According to r²SCAN, SnPbTe2 in P4/nmm (2 + 2 superlattice) has a cell volume per atom of 33.6 A^3/atom.
According to PET-OMat-S (machine-learned potential), Ba<sub>4</sub>Pt<sub>2</sub>CuAu in R3m, No. 160 (2 + 2 superlattice) has a cell volume per atom of 39.6 A^3/atom.
According to vdW-DF3-opt1, In<sub>2</sub>SeS in P2/m, No. 10 (1 + 1 superlattice) (remark: doubtful: it relaxed to a cell whose proportions differ from the given one's by over 8%) has a cell volume per atom of 24.6 A^3/atom.
At the GGA-PBEsol level, B2 HfRu shows a cell volume per atom of 16.6 A^3/atom. As measured, it has a volume of 16.77 Å³/atom (diffraction).